First-principles data

## AsSbTe3 in R-3m, #166, randomly mixed alloy
r²SCAN+rVV10 results
volume: 31 Å³/atom

## CoNiMnGa in Fm-3m, #225, randomly mixed alloy
DFT-r2SCAN results
volume: 12 Å³/atom

## UTeS in Pnma
DFT-r2SCAN results
volume: 25 Å³/atom

## Ti5TaC6 in C2/m
DFT-r2SCAN results
volume: 10 Å³/atom

## AgIn3P2Se2 in P-4m2
r²SCAN+rVV10 results
volume: 27 Å³/atom

## V0.75Ti0.25O2 in Pmma, random alloy
r²SCAN+U results
remark: The cell didn't keep the structure that is given, since the atoms of one kind of site moved 0.11 Å together, so its values are those of a distorted form
volume: 10 Å³/atom

## double perovskite RhZnLa2O6
DFT-r2SCAN results
volume: 12 Å³/atom
experimental value: volume = 12.50 Å³/atom (diffraction)

## BeP2 in C2/c
DFT-r2SCAN results
volume: 16 Å³/atom

## HfTaMn2 intermetallic in P4/mmm, #123
DFT-r2SCAN results
volume: 15 Å³/atom

## Al2.533Y1.467C3 in R-3m, random alloy
DFT-r2SCAN results
remark: The cell didn't keep the structure that is given, since its atoms moved up to 1.5 Å from their sites, so its values are those of a distorted form
volume: 14 Å³/atom

## Hf0.25Mn0.75CoGe in Pnma, #62, randomly mixed alloy
DFT-r2SCAN results
volume: 14 Å³/atom

## PdAu2F8 in P21/c
DFT-r2SCAN results
volume: 14 Å³/atom
experimental value: volume = 14.45 Å³/atom (diffraction)

## bismuth gallium sulfide (BiGa2S4) in P4/nnc, #126
DFT-r2SCAN results
volume: 25 Å³/atom

## MgGe0.25Si0.75P2 in I-42d, #122, randomly mixed alloy
DFT-r2SCAN results
volume: 21 Å³/atom

## SrZr0.25Hf0.75O3 in I4/mcm, #140, randomly mixed alloy
DFT-r2SCAN results
remark: The cell didn't keep the structure that is given, since the atoms of one kind of site moved 0.34 Å together, so its values are those of a distorted form
volume: 14 Å³/atom

## magnesium manganese chloride (Mg3MnCl8) in R-3m, #166
r²SCAN+U+rVV10 results
volume: 22 Å³/atom

## NiBiTeO6 in P-31c, #163
DFT-r2SCAN results
volume: 13 Å³/atom

## Zn0.896Cd0.104S in P63mc, #186, randomly mixed alloy
r²SCAN+rVV10 results
volume: 20 Å³/atom

## Mo0.75Sn0.25O2 in P42/mnm, random alloy
r²SCAN+U results
volume: 12 Å³/atom

## HfO0.744S1.256 in P-3m1, #164, randomly mixed alloy
r²SCAN+rVV10 results
volume: 21 Å³/atom

## Zn5Se4S in R3m
DFT-r2SCAN results
volume: 22 Å³/atom

## TaMo2O6 in P42nm
r²SCAN+U results
volume: 12 Å³/atom

## As0.125Sc3.875C3 in I-43d, #220, randomly mixed alloy
DFT-r2SCAN results
volume: 13 Å³/atom

## cubic Mn7SrO12
r²SCAN+U results
volume: 10 Å³/atom

## LaTi0.875V0.125O3 in P21/c, #14, randomly mixed alloy
r²SCAN+U results
volume: 13 Å³/atom

## silver cadmium indium selenide (AgCd2InSe4) in I-42m, #121
r²SCAN+rVV10 results
volume: 28 Å³/atom

## lanthanum copper sulfide (La2CuS4) in P21/c, #14
DFT-r2SCAN results
volume: 22 Å³/atom
experimental value: volume = 21.90 Å³/atom (diffraction)

## CoIrAl9 in P21/c, random alloy
DFT-r2SCAN results
volume: 15 Å³/atom

## Mg0.75Co0.25F2 in P42/mnm, #136, randomly mixed alloy
r²SCAN+U results
volume: 11 Å³/atom

## PdSb0.5Te0.5 in P63/mmc, #194, randomly mixed alloy
DFT-r2SCAN results
volume: 21 Å³/atom

## SrV0.75Ru0.25O3 in Pm-3m, random alloy
r²SCAN+U results
volume: 12 Å³/atom

## NpPd3 intermetallic in Pm-3m, #221
DFT-r2SCAN results
volume: 18 Å³/atom
experimental value: volume = 16.84 Å³/atom (diffraction)